When PbGe₈Si₃ (space group P3m1) (at 2 GPa) is calculated with PET-OMAD-S (machine-learned potential), the cell volume per atom is 22.6 Å³ per atom.
We ran vdW-DF2 on ScOI (space group C2/m) and found that its cell volume per atom is 24.3 Å³ per atom.
When cubic SnNb₃ is calculated with SCAN+rVV10, the cell volume per atom is 18.4 Å³ per atom. Experiment gives it a volume of 18.64 Å³/atom (diffraction).
We ran r²SCAN on NbTaSi₂C₄ (space group P3m1) (-1.5% (101̄0) biaxial strain) and found that its cell volume per atom is 12.0 Å³ per atom.
When the titanium vanadium nitride TiVN (space group P4/nmm) is calculated with GGA-PBEsol, the cell volume per atom is 10.8 Å³ per atom.
We ran r2SCAN+rVV10 on the Ni-Cu-Al compound Ni₂Cu₃Al₂ (space group C2/m) and found that its cell volume per atom is 11.6 Å³ per atom.
When BaNiRuGe2 (space group F222) is calculated with r²SCAN, the cell volume per atom is 20.8 Å³ per atom.
We ran vdW-DF3-opt2 on the scandium indium gallium nitride Sc₂InGaN₄ (space group R3m) and found that its cell volume per atom is 11.2 Å³ per atom.
We ran r²SCAN on calcite CaCO₃ (at 5 GPa) and found that its cell volume per atom is 11.7 Å³ per atom. Experimentally, CaCO3 (R-3c) at ambient pressure has a volume of 12.20 Å³/atom (diffraction).
We ran r2SCAN+rVV10 on GeSb₂S₄ (space group R3̄m) and found that its cell volume per atom is 23.0 Å³ per atom.
We ran r²SCAN on Zn₂Cd₂SeS₃ (space group C2) and found that its cell volume per atom is 23.1 Å³ per atom.
When TiPt3 (space group I4/mmm) is calculated with HSE, the cell volume per atom is 15.0 Å³ per atom. Measurements on TiPt3 (P-3m1) find a volume of 14.61 Å³/atom (diffraction).
We ran rVV10 on Cl₃F (space group Cmc2₁) and found that its cell volume per atom is 23.3 Å³ per atom.
When Be2Cd2S3Te (space group R3m) is calculated with PET-OMat-S (machine-learned potential), the cell volume per atom is 22.3 Å³ per atom.
We ran r²SCAN on Pb₂GeSiTe₈ (space group C2/m) and found that its cell volume per atom is 34.9 Å³ per atom.
When Zn₇MgS₆Se₂ (space group P3m1) is calculated with GGA-PBEsol, the cell volume per atom is 20.4 Å³ per atom.
We ran PET-OMAD-S+D3(BJ) (machine-learned potential) on TiCdSeO₆ (space group P312) and found that its cell volume per atom is 11.3 Å³ per atom.
We ran r²SCAN on the potassium rubidium silver oxide KRbAg₂O₄ (space group Amm2) (at 10 GPa) and found that its cell volume per atom is 14.9 Å³ per atom.
We ran r²SCAN on CdO (space group P3m1) and found that its cell volume per atom is 16.3 Å³ per atom. Experimentally, CdO (Fm-3m) has a volume of 12.94 Å³/atom (diffraction).
When W2S3Te (space group P3m1) is calculated with r2SCAN+D3(BJ), the cell volume per atom is 19.6 Å³ per atom.
When orthorhombic PtGe (+1.5% (001) biaxial strain) is calculated with r2SCAN+D3(BJ)-ATM, the cell volume per atom is 16.5 Å³ per atom. When unstrained PtGe (Pnma) is measured, the volume is 16.08 Å³/atom (diffraction).
We ran rVV10 on MoSnS₂Se₂ (space group P3m1) and found that its cell volume per atom is 22.7 Å³ per atom.
We ran r²SCAN on the Sc-Mo-Fe compound ScMoFe₄ (space group F4̄3m) (remark: doubtful) and found that its cell volume per atom is 13.7 Å³ per atom.
We ran SOGGA on the Mn-Ga compound MnGa (space group P2₁3) and found that its cell volume per atom is 12.9 Å³ per atom.